{"formula": "Li4CuNCl2", "sg": "Immm", "xc": "r²SCAN", "calculated bandgap energy [eV]": 1.47}
{"formula": "ScIn₃", "sg": "I4/mmm", "xc": "HSEsol", "calculated bandgap energy [eV]": 0.00}
{"formula": "ZrVBr₆", "sg": "P-31m", "xc": "HSE06+D3(BJ)", "calculated bandgap energy [eV]": 2.38}
{"formula": "Ta₂Cr₃Mn", "sg": "R-3m", "xc": "HSE06", "calculated bandgap energy [eV]": 0.00}
{"formula": "MgSc2GeO6", "sg": "R3", "case": "on the lattice of MgSc2SnO6", "xc": "evGW0@r²SCAN", "calculated bandgap energy [eV]": 6.29}
{"formula": "WAs₂ (tungsten diarsenide)", "sg": "P6₄22", "xc": "HISS", "calculated bandgap energy [eV]": 0.00}
{"formula": "Ba2LaTaSe6", "sg": "R-3", "xc": "vdW-DF2", "calculated bandgap energy [eV]": 0.83}
{"formula": "ordered SnSe₁.₅Te₀.₅", "sg": "P3m1", "xc": "HSEsol", "calculated bandgap energy [eV]": 0.00}
{"formula": "SiO₂ (silica)", "sg": "Ibam", "case": "uniaxially strained by -2.4% along [100]", "xc": "vdW-DF-cx", "calculated bandgap energy [eV]": 5.91, "observed": "unstrained SiO2 (P3121): band gap = 8.6 eV (XPS valence edge plus core-level electron energy loss onset)"}
{"formula": "ordered Cd₀.₂Hg₀.₈Se", "sg": "I-4", "xc": "HSE06", "calculated bandgap energy [eV]": 0.17}
{"formula": "ordered In₀.₅Ga₀.₅SbSe", "sg": "Pm", "xc": "HSE06+D3(BJ)", "calculated bandgap energy [eV]": 1.32}
{"formula": "SnGe₄C", "sg": "I-4m2", "case": "biaxially strained by +1.5% in the (001) plane", "xc": "PBEsol+SOC", "calculated bandgap energy [eV]": 0.00}